Calculated properties

ScAuGe (space group P6<sub>3</sub>mc) | PBE | volume: 19 Å³/atom [lab value: volume 18.34 Å³/atom (diffraction)]
ZnCdSi<sub>2</sub>O<sub>6</sub> (space group Cm) | MACE-MPA-0 (machine-learned potential) | volume: 10 Å³/atom
3C-SiC (space group F-43m) | rSCAN | volume: 10 Å³/atom [lab value: volume 10.35 Å³/atom (diffraction)]
Ge2Bi3SbTe8 (space group Pm) | rev-vdW-DF2 | volume: 32 Å³/atom
YAgPb (space group P-62m) | PET-MAD-S 1.6 (machine-learned potential) | volume: 25 Å³/atom
CdZnV<sub>2</sub>O<sub>7</sub> (space group C2) | AM05 | volume: 13 Å³/atom
SnGeO<sub>4</sub> (space group P2<sub>1</sub>/m) | PBEsol | volume: 12 Å³/atom
MnNiS2 (space group R-3m) | PET-OMat-S (machine-learned potential) | volume: 15 Å³/atom
HfZrC<sub>2</sub> (space group P4/mmm) | PBE | volume: 13 Å³/atom
MnCoS2 (space group P-3m1) | PET-OMat-S (machine-learned potential) | volume: 14 Å³/atom
NiPt (space group R-3m) | SevenNet-0 (machine-learned potential) | volume: 14 Å³/atom
FeB-type HfSi (space group Pnma) | PET-OMat-S (machine-learned potential) | volume: 17 Å³/atom [lab value: volume 16.97 Å³/atom (diffraction)]
TiTaSi<sub>4</sub> (space group P2/c) | PET-MAD-S 1.6 (machine-learned potential) | volume: 14 Å³/atom
ZnCd<sub>3</sub>TeSe<sub>2</sub>S (space group Cm) | PBEsol | volume: 27 Å³/atom
K<sub>2</sub>NaScF<sub>6</sub> (space group P4/mmm) | LDA | volume: 14 Å³/atom [lab value: K2NaScF6 (Fm-3m): volume 15.20 Å³/atom (diffraction)]
In<sub>2</sub>TeSe (space group P4/mmm) | r2SCAN | volume: 28 Å³/atom